formula & space group & experiment & theory & volume [Å³ per atom] \\
\hline
Ni$_2$PtCoMo$_4$ & P4/mmm & - & PBEsol & 13 \\
Ag$_3$AsO$_4$ & P$\bar{4}$3n & volume = 14.31 Å³/atom (diffraction) & SevenNet-0 (machine-learned potential) & 15 \\
Pt$_3$W & I4/mmm & - & PET-OMAD-S (machine-learned potential) & 15 \\
chalcopyrite GaCuSe$_2$ & I$\bar{4}$2d & volume = 21.76 Å³/atom (293 K, diffraction) & PBE & 23 \\